DFT results

## Te-I
DFT-PBEsol results
bulk modulus: 49 GPa
expt.: bulk modulus = 23 GPa (measurement temperature between 1 and 300 K)

## Ga5AlAs6 [C222]
MACE-MPA-0 (machine-learned potential) results
bulk modulus: 68 GPa

## Li2CrF6 [P42/mnm]
MACE-MPA-0 (machine-learned potential) results
bulk modulus: 49 GPa

## In4AlN2As3 [C2]
PET-MAD-S 1.6 (machine-learned potential) results
bulk modulus: 84 GPa

## GaY2N3 [P3m1]
DFT-PBEsol results
bulk modulus: 123 GPa

## Rb5Cd2As3 [I4/mmm]
PET-OMat-S (machine-learned potential) results
bulk modulus: 18 GPa

## Si4GeSn3 [P2]
DFT (LDA) results
bulk modulus: 69 GPa

## CsCl-type RuAl
DFT-PBE results
bulk modulus: 205 GPa
expt.: bulk modulus = 208 GPa (polycrystal, experimental column of Table 8)